[DFT-PBEsol] Pb4CdS2Se3 [R3m]: calculated band gap Eg = 0.35 eV
[DFT-HSE06] CoSc2O [R-3m], -3% uniaxial strain along [0001], other dimensions held: density of states within about 0.2 eV of the Fermi energy = 0.439 states/eV per atom, mean Fermi velocity ⟨vF⟩ = 4.700 10⁵ m/s, ΔE vs. the undeformed cell = 10.35 meV per atom, axial stress under uniaxial loading (tensile positive) = -8.126 GPa
[DFT-r2SCAN] BiAu6Sc [P4/mmm, no. 123]: theoretical density = 15.24 g cm⁻³, mean nearest-neighbor separation = 2.905 Å, length of lattice vector a = 6.351 Å, c-axis lattice parameter = 3.879 Å, average nearest-neighbor distance at the 12-coordinate Au site = 3.039 Å
[PBE+U] FeK5O4 [Pmmn, no. 59]: largest atomic spin magnetic moment = 4.170 μ_B
[r²SCAN+D3(BJ)] Ga4Se3S [P63mc], at 3 GPa: directionally averaged hole effective mass (harmonic mean) = 0.294 mₑ
[rVV10] C6H16I2N2Pd [C2/c, no. 15], at 3 GPa: calculated band gap Eg = 1.50 eV
[DFT-PBEsol] Al4GaAs2Sb3 [I-4m2, no. 119], biaxially strained by -1% in the (001) plane: cell volume per atom = 26.4 Å³/atom
[DFT-HSE06] Bi2SbTe4 [Imma, no. 74]: calculated band gap Eg = 0.00 eV
[revM06] Bi2Se3 [P31c], +2% biaxial strain in the (10-10) plane, other dimensions held: calculated band gap Eg = 2.76 eV; vs experiment: unstrained Bi2Se3 (tetradymite type, R-3m): band gap = 0.28 eV
[DFT-PBEsol] CsCl-type HgCa: density of states within about 0.2 eV of the Fermi energy = 0.557 states/eV per atom, mean Fermi velocity ⟨vF⟩ = 7.881 10⁵ m/s, shear modulus (VRH average) = 23.38 GPa, Hill-averaged Young's modulus = 59.31 GPa, elastic stiffness constant C11 = 62.62 GPa, elastic stiffness constant C12 = 32.64 GPa
[DFT-PBEsol] GaRhRuMn [R3m, no. 160]: total magnetic moment per atom = 0.00 μB per atom
[MS2] CoPd2Zr [P4/mmm, no. 123]: cell volume per atom = 14.9 Å³/atom
[AM05] Zr4MoIr3 [I4/mmm]: density of states within about 0.2 eV of the Fermi energy = 0.461 states/eV per atom
[DFT-PBEsol] Zn2Pt5Nb [I4/mmm, no. 139], biaxially strained by -3% in the (001) plane: cell volume per atom = 14.4 Å³/atom
[CHGNet 0.3.0 (machine-learned potential)] WPb3O6 [Fm-3m, no. 225], at 3 GPa: cell volume per atom = 15.7 Å³/atom
[AK13] Zn2Hg2MgTe5 [C2, no. 5]: calculated band gap Eg = 1.13 eV
[DFT-PBEsol] Cu2HgSiS4 [I-42m] (remark: without LO-TO splitting): ω_max(Γ) = 500 cm^-1
[DFT-PBEsol] Fe6W2SiGe3 [I4mm, no. 107]: density of states within about 0.4 eV of the Fermi energy = 0.665 states/eV per atom
[r²SCAN+SOC] Pt3Zn3Rh2 [C222, no. 21]: cell volume per atom = 14.2 Å³/atom
[DFT-r2SCAN] MnLiN [Pmn21, no. 31]: calculated band gap Eg = 0.00 eV
[r²SCAN+SOC] Pd6AuAg [P4/mmm] (remark: doubtful): density of states within about 0.2 eV of the Fermi energy = 1.032 states/eV per atom
[PET-MAD-S 1.6 (machine-learned potential)] Ti2Al2O7 [C2/c, no. 15]: cell volume per atom = 12.0 Å³/atom
[MS2] AgBiTe2 [P4/mmm]: density of states within about 0.4 eV of the Fermi energy = 0.453 states/eV per atom, energy relative to the R-3m phase = 104.1 meV per atom
[LAK] Ga2Ni2LaMg [P-3m1, no. 164]: density of states within about 0.2 eV of the Fermi energy = 0.553 states/eV per atom
[r²SCAN+D4] C4H10N12O8 [C2/c, no. 15]: calculated band gap Eg = 3.42 eV
[DFT-PBEsol] ordered Si2.5Ge1.5C [R3m, no. 160], applied [11-20]–[1-100] shear of +2.25%: density of states within about 0.2 eV of the Fermi energy = 0.159 states/eV per atom, ΔE vs. the undeformed cell = 1.228 meV per atom, shear stress component = 1.001 GPa
[DFT-HSE06] Te [P3121]: calculated direct band gap = 1.060 eV; vs experiment: band gap = 0.33 eV
[DFT-HSE06] ordered Sn0.125Ge0.125Si0.75 [C2, no. 5], C2 atomic arrangement (remark: doubtful: it includes the strain energy of another functional's geometry): ΔE vs. I-4 order = -1.869 meV per atom
[optPBE-vdW] TcCsF6 [R-3m, no. 166], biaxially strained by +3% in the (0001) plane (remark: doubtful: the average over energy may be far from the value at the Fermi level itself, and can even change the other way): density of states within about 0.2 eV of the Fermi energy = 1.964 states/eV per atom
[DFT-PBEsol] NiFe3 [Immm, no. 71] (remark: doubtful): density of states within about 0.2 eV of the Fermi energy = 1.081 states/eV per atom
[DFT-PBEsol] Co4FePtNi12 [P-1], -1% uniaxial strain along [100]: cell volume per atom = 10.7 Å³/atom
[PET-OMat-S (machine-learned potential)] Zn2Pd4Sc3 [C2/m, no. 12]: E_form = -0.76 eV per atom